Formula; Space group; System; Functional; Remark; Result; experimental value
Ag3PSe4; Pmn2_1; -; DFT-PBEsol; -; bulk modulus 48 GPa; -
AlKTe2; P4_2/m; (001) in-plane biaxial strain of -1.5%; DFT-HSE06; -; calculated band gap 2.67 eV; -
C7H4Br2S; P21/m; -; r²SCAN+D3(BJ); -; formation energy 0.08 eV per atom; -
PtSn4; Ccce; under uniaxial strain of -0.5% in the [100] direction; PET-OMat-S (machine-learned potential); -; volume 24.8 Å³ per atom; unstrained PtSn4 (Ccce): volume = 23.39 Å³/atom (diffraction)
IrMg2O6Zn; R3; -; DFT-r2SCAN; -; density of states within about 0.2 eV of the Fermi level 0.717 states/eV per atom; -
Ag2Bi2CuFeO8; P-4; -; DFT-HSE06; -; largest spin moment on one atom 3.278 μB; -
Cd6HfO8; Fm-3m; under 2 GPa; HSE12s; -; calculated band gap 1.89 eV; -
NbPtTa; Fmmm; -; DFT-HSE06; -; density of states within about 0.2 eV of the Fermi level 0.570 states/eV per atom; -
C8CrTa4WZr2; P-1; (001) in-plane biaxial strain of +3%; DFT-r2SCAN; -; "lattice constant a 5.659 Å; lattice constant b 6.526 Å; lattice constant c 6.309 Å; density 10.93 g/cm³; mean distance to the nearest neighbour 2.207 Å; shortest distance from Ta to its first shell of neighbours 2.158 Å"; -
AgAlGeS4; P1; -; DFT-r2SCAN; -; mean electron effective mass 1.50 electron masses; -
Lu2SnSe; R-3m; -; DFT-PBEsol; -; "elastic constant C13 58.37 GPa; elastic constant C33 108.1 GPa; elastic constant C44 63.87 GPa; Poisson's ratio (Hill average) 0.336; longitudinal speed of sound in a polycrystal 3.267 km/s; transverse speed of sound in a polycrystal 1.625 km/s"; -
C5TaV4; I4/m; -; r²SCAN+SOC; -; volume 9.4 Å³ per atom; -
BaLi2SiS3Se; P1; -; SG4; -; hole mass (harmonic mean over directions) 0.803 m_e; -
Al3AsInPSb2; I2_12_12_1; -; MACE-MPA-0 (machine-learned potential); -; "shear modulus (Hill average) 27.34 GPa; Young's modulus (Hill average) 71.34 GPa; Poisson's ratio (Hill average) 0.305; Vickers hardness (empirical estimate) 4.128 GPa; longitudinal speed of sound in a polycrystal 4.839 km/s; transverse speed of sound in a polycrystal 2.565 km/s"; -
GaNaSSe; P3m1; -; DFT (LDA); -; "density of states within about 0.2 eV of the Fermi level 1.046 states/eV per atom; mean Fermi velocity 2.277 10⁵ m/s"; -
SSeTl4; C2/m; (010) in-plane biaxial strain of -2.4%, no out-of-plane cell relaxation; r²SCAN+rVV10; -; "mean distance to the nearest neighbour 2.904 Å; shortest distance from S to its first shell of neighbours 2.859 Å; longest distance from S to its first shell of neighbours 2.932 Å"; -
C6H10Cl4N4Sn; P-1; -; r²SCAN+D3(BJ); -; calculated smallest direct gap 1.851 eV; -
CuIO2Sr2; R-3m; -; SevenNet-l3i5 (machine-learned potential); -; volume 24.6 Å³ per atom; -
Cd2GeSe4; I-42m; -; DFT-PBEsol; -; "elastic constant C33 38.82 GPa; elastic constant C44 21.08 GPa; Poisson's ratio (Hill average) 0.301; longitudinal speed of sound in a polycrystal 2.984 km/s; transverse speed of sound in a polycrystal 1.592 km/s; elastic Debye temperature 175.4 K"; -
SiSn; Pm-3m; -; DFT-HSE06; -; calculated band gap 0.00 eV; -
Cr6PdRu; Pm-3; -; r²SCAN+rVV10; -; density of states within about 0.2 eV of the Fermi level 1.110 states/eV per atom; -
Hf2N4TiZr; C2/m; under uniaxial strain of -2% in the [100] direction; MACE-MPA-0 (machine-learned potential); -; "energy relative to the unstrained cell 4.436 meV/atom; uniaxial stress, positive in tension -6.243 GPa"; -
CdP2Si chalcopyrite; -; (001) in-plane biaxial strain of +1.5%; DFT-PBEsol; -; volume 21.2 Å³ per atom; -
NaAs3O4I2; Amm2; at 4 GPa; DFT-r2SCAN; -; hole mass (harmonic mean over directions) 0.538 m_e; -
Co3GeNi2Si4; Amm2; -; DFT-r2SCAN; -; "lattice constant a 2.790 Å; lattice constant b 3.890 Å; lattice constant c 20.13 Å; density 7.284 g/cm³; mean distance to the nearest neighbour 2.364 Å"; -
Bi2IInS4; C2/m; (001) in-plane biaxial strain of +1.5%; DFT-PBEsol; doubtful; hole mass (harmonic mean over directions) 0.786 m_e; -
S3Sn4Te; Amm2; (100) in-plane biaxial strain of +0.8%; DFT-r2SCAN; -; "lattice constant a 4.139 Å; lattice constant b 12.07 Å; lattice constant c 8.819 Å; density 5.267 g/cm³; mean distance to the nearest neighbour 2.793 Å; shortest distance from S to its first shell of neighbours 2.717 Å"; -
MoNi4; I4/m; under uniaxial strain of +0.75% in the [110] direction; DFT-PBEsol; -; calculated band gap 0.00 eV; unstrained MoNi4 (I4/m): band gap = 0 eV (metallic, no gap)
Ni3Pt; I4/mmm; ferromagnetic (100) sheets with alternating magnetization; DFT-PBEsol; -; volume 11.6 Å³ per atom; -
AsRuSe; P2_1; -; PET-OMAD-S (machine-learned potential); -; formation energy -0.46 eV per atom; -
InScCl6; C2; -; PET-OMat-S+D3(BJ) (machine-learned potential); -; formation energy -1.91 eV per atom; -
ZrPt2Se6; C2/m; -; rev-vdW-DF2; -; volume 23.3 Å³ per atom; -